DFT results

According to PBE+D3, europium (#229) has a cell parameter a of 4.271 Å.

At the DFT-PBEsol level, rock-salt yttrium(III) nitride (#225) shows a cell parameter a of 4.856 Å. In the lab, it shows a = 4.894 Å (diffraction).

According to LAK, θ-copper dialuminide has a cell parameter a of 6.053 Å and a lattice parameter c of 4.795 Å. Experiment gives it a = 6.066, c = 4.874 Å (θ (tetragonal)).

According to r2SCAN+D3, Ga2BaSi2O8 (#15) has a cell parameter a of 13.455 Å, a cell parameter along the b axis of 13.206 Å, a lattice parameter c of 8.715 Å and a β angle of 100.88 degrees.

According to optB88-vdW, rutile-type nickelous fluoride has a cell parameter a of 4.675 Å and a lattice parameter c of 3.092 Å. In the lab, it shows a = 4.65, c = 3.083 Å (rutile).

At the DFT (r2SCAN) level, HoNiSb (F-43m) shows a cell parameter a of 6.286 Å. As measured, it has a = 6.262 Å (powder).

At the r2SCANh level, BaSm2ZnO5 (Pnma) shows a cell parameter a of 12.537 Å, a cell parameter along the b axis of 5.797 Å and a lattice parameter c of 7.196 Å. As measured, it has a = 12.575, b = 5.804, c = 7.198 Å (diffraction, on the paper's own axes).

According to optB86b-vdW, diaspore (aluminium oxide hydroxide) (#62) has a cell parameter a of 9.464 Å, a cell parameter along the b axis of 2.858 Å and a lattice parameter c of 4.401 Å. When it is measured, a = 9.425 Å (Pbnm b is Pnma a, on the paper's own axes).

At the r2SCAN+rVV10 level, zincospiroffite (Zn2Te3O8) shows a cell parameter a of 12.576 Å, a cell parameter along the b axis of 5.160 Å, a lattice parameter c of 11.692 Å and a β angle of 99.48 degrees. Experiment gives it a = 12.681, b = 5.2, c = 11.786 Å (single crystal, single-crystal X-ray diffraction, on the paper's own axes).

At the optB88-vdW level, CsCl-type RhGd shows a cell parameter a of 3.452 Å. When RhGd (Pm-3m) is measured, a = 3.435 Å (CsCl type, 298 K).

According to revPBE+D3, Fe2YbO4 (#166) (remark: D3 may have made this false) has a cell parameter a of 3.428 Å and a lattice parameter c of 25.462 Å. Experiment gives it a = 3.45 Å.

According to SCAN, orthorhombic tritantalum pentanitride has a cell parameter a of 3.852 Å, a cell parameter along the b axis of 10.241 Å and a lattice parameter c of 10.274 Å. Experimentally, it has a = 3.893, b = 10.264, c = 10.264 Å (diffraction, on the paper's own axes).